formula & space group & case & theory & remark & result & experimental value \\
\hline
In2GaBP4 & Pm & +1.5% shear strain between [010] and [001] & PBE & - & mean NN distance 2.234 angstrom; min. Ga–1NN distance 2.353 angstrom; longest Ga–X distance (X = first-shell neighbor) 2.568 angstrom & - \\
HfBaPCl & R3m & - & PW91 & - & formation energy -1.3 eV per atom & - \\
vanadium hafnium tantalum carbide VHfTa2C2 & Amm2 & at 6 GPa & r²SCAN & - & DOS within ~0.2 eV of E_F 0.457 states/eV per atom & - \\
tungsten hafnium vanadium oxide WHfV2O8 & Cmmm & spins ferromagnetic & LDA & - & a-axis lattice constant 6.530 angstrom; b-axis lattice constant 6.581 angstrom; c lattice constant 5.910 angstrom; density 7.743 g/cm^3; mean NN distance 1.946 angstrom & - \\
h-boron nitride & P63/mmc & +1.8% shear strain between [1-100] and [11-20] & rev-vdW-DF2 & - & E_strained − E_unstrained 3.089 meV/atom; shearing stress 6.113 GPa & - \\
ScYBN3 & I4mm & - & PBEsol & - & DOS within ~0.2 eV of E_F 0.045 states/eV per atom & - \\
SnPbSi4Ge6 & Pm & -4.5% biaxial strain in the (010) plane & PBE & - & atomic volume 23 Å³ per atom & - \\
calcium lead titanium oxide CaPbTi2O6 & P4mm & - & PBE & - & static dielectric constant κ 29 & Ca0.50Pb0.50TiO3 (alloy): static permittivity 525 (298 K, approximate, ~80 nm thick polycrystalline film) \\
Si2O3H2 & R-3 & +2.4% uniaxial strain along [0001] & r2SCAN+D3(BJ) & - & a-axis lattice constant 8.810 angstrom; c lattice constant 15.12 angstrom; density 2.082 g/cm^3; mean NN distance 1.527 angstrom; min. Si–1NN distance 1.453 angstrom; longest Si–X distance (X = first-shell neighbor) 1.625 angstrom & unstrained Si2O3H2 (R-3): density 1.88 g/cm³ (293 K); unstrained Si2O3H2 (R-3): a = 9.131, c = 15.357 Å (diffraction) \\
barium titanium tin oxide Ba2TiSnO6 & Fm-3m & - & PBE & - & a-axis lattice constant 8.198 angstrom; density 6.478 g/cm^3; mean NN distance 2.187 angstrom & - \\
tungsten chromium oxide WCrO6 & P4cc & at 2.5 GPa & PBE & doubtful: so small a gap may close between the k-points & calculated VBM–CBM gap 0.1 eV & - \\
rubidium tellurite & C2/m & -1% biaxial strain in the (010) plane & HSE06@PBE & - & calculated VBM–CBM gap 4.8 eV & - \\